Cu_Mg (site 1 of 5) in Mg12In3Bi in P4/mmm, tetragonal (1 out of 24) was studied in r²SCAN (remark: doubtful), where its DOS within ~0.4 eV of EF equals 0.350 states/eV per atom. Within r²SCAN, AgTl3Te2 in P2_1/c, monoclinic is found to have an enthalpy of formation of -0.32 eV/atom. When it is measured, the formation enthalpy is -149.1 kJ/mol (298 K, EMF). Within N12, CaAg2In5 in Immm, orthorhombic is found to have a DOS within ~0.4 eV of EF of 0.338 states/eV per atom. Within BEEF-vdW, the (10-10) surface of Sc3RuRh2Ga3 in P-62m (12.6 Å film) is found to have a DOS within ~0.2 eV of EF of 0.650 states/eV per atom.